| Crystal | Symmetry | Case | Theory | Remark | Result | measured |
|---|---|---|---|---|---|---|
| PbO | - | sheet, on the lattice of SnO | HSE06 | - | ionisation energy 5.59 eV | - |
| ZnSiN2 | P3m1 | +1.2% biaxial strain in the (0001) plane | PBEsol | - | lattice constant a 3.080 Å; lattice constant c 5.182 Å; calculated density 4.737 g/cm³; mean nearest-neighbour distance 1.789 Å; shortest N–X distance (X in the first shell) 1.659 Å; first-shell N bond distance (max.) 2.089 Å | - |
| GaInSeTe | R3m | +3% biaxial strain in the (0001) plane, other dimensions held | HSE06@PBE | doubtful: the gap is so narrow that the bands may be crossed or inverted | theoretical direct gap E_g,dir 0.049 eV | - |
| sodium scandium zirconium oxide (NaScZr2O6) | I-42m | - | PBE | - | theoretical direct gap E_g,dir 3.129 eV | - |
| WNbS2Se2 | P-6m2 | +2% biaxial strain in the (0001) plane, other dimensions held | r2SCAN+rVV10 | - | density of states within about 0.2 eV of the Fermi energy 0.499 states/eV per atom | - |
| Pb2NiMoO6 | Fm-3m | - | PBEsol | - | ΔH_f -1.41 eV atom⁻¹ | - |
| rubidium gallium copper arsenide (RbGaCuAs2) | P-4m2 | - | PBEsol | doubtful | density of states within about 0.2 eV of the Fermi energy 0.194 states/eV per atom | - |
| ordered In0.75Ga0.25N | P-43m | - | PET-OMat-S (machine-learned potential) | - | G_VRH 65.73 GPa; Hill-averaged Young's modulus 168.4 GPa; C11 181.0 GPa; C12 101.8 GPa; C44 92.28 GPa; Poisson's ratio from the Hill-averaged bulk and shear moduli 0.281 | - |
| Mg2ZnO3 | C2/m | -1% biaxial strain in the (010) plane | HSE06@PBE | - | theoretical direct gap E_g,dir 5.092 eV | - |
| CuGaS2 | Ama2 | - | HSEsol | doubtful: it includes the strain energy of another functional's geometry | E − E(I-42d ordering) 56.26 meV per atom | - |
| WTa2CN2 | Pm | - | PET-MAD-S 1.6 (machine-learned potential) | - | V/N 11.4 Å³ per atom | - |
| tetragonal WSi2 | - | -1.6% biaxial strain in the (001) plane | MACE-MPA-0 (machine-learned potential) | without LO-TO splitting | ω_max(Γ) 420 cm⁻¹ | WSi2 (I4/mmm): highest zone-centre phonon 450 cm⁻¹ (film, Raman scattering) |
| manganese sulfide (MnS) | Fm-3m | - | LDA | not the ground state | total magnetic moment per atom 2.10 μB/atom | - |
| Hg6Si2O7 | C2/m | - | HSE06@PBE | - | theoretical band gap 2.08 eV | - |
| GeSb2Se2Te2 | - | sheet, -0.75% uniaxial strain along a shortest lattice vector | rVV10 | - | total energy per atom referenced to zero strain 0.308 meV per atom; uniaxial stress as force per unit width (positive for tension) -0.595 N/m | - |
| ordered Hf0.5Zr0.5O2 | P-4m2 | - | vdW-DF-C09 | - | theoretical direct gap E_g,dir 4.236 eV | - |
| Ge2SiC | P3m1 | -1.5% biaxial strain in the (0001) plane | GFN1-xTB (tight binding) | - | density of states within about 0.2 eV of the Fermi energy 0.159 states/eV per atom; average electron speed at the Fermi level 2.769 10⁵ m/s; total energy per atom referenced to zero strain 4.303 meV per atom; half-trace of the in-plane stress tensor (compression negative) -2.439 GPa | - |
| wurtzite ZnSe | P6_3mc | - | PBE+D4 | doubtful: it includes the strain energy of another functional's geometry | ΔH_f -0.67 eV atom⁻¹ | ZnSe (F-43m): formation enthalpy -0.8447 eV/atom (298 K) |
| InAlGa2Y2N6 | P1 | +1.5% uniaxial strain along [001], other dimensions held | LDA | - | orientationally averaged effective hole mass (harmonic average) 1.605 m₀; total energy per atom referenced to zero strain 2.069 meV per atom; uniaxial stress (+ tensile, − compressive) 3.510 GPa | - |
| ordered CdS0.5Se0.5 | P-4m2 | +2% uniaxial strain along [100], other dimensions held | PBE | - | theoretical direct gap E_g,dir 0.630 eV | - |
| CsK2 intermetallic | P6_3/mmc | -1% biaxial strain in the (0001) plane | PBEsol | - | V/N 69.6 Å³ per atom | - |
| ScInN2 | C2/m | - | PBE | without LO-TO splitting | ω_max(Γ) 565 cm⁻¹ | - |
| elpasolite LaLiCs2Cl6 | Fm-3m | +0.75% shear strain between [001] and [110] | r2SCAN | - | theoretical direct gap E_g,dir 5.191 eV | - |
| Ta2CN | C2/m | - | r2SCAN | - | density of states within about 0.2 eV of the Fermi energy 0.289 states/eV per atom | - |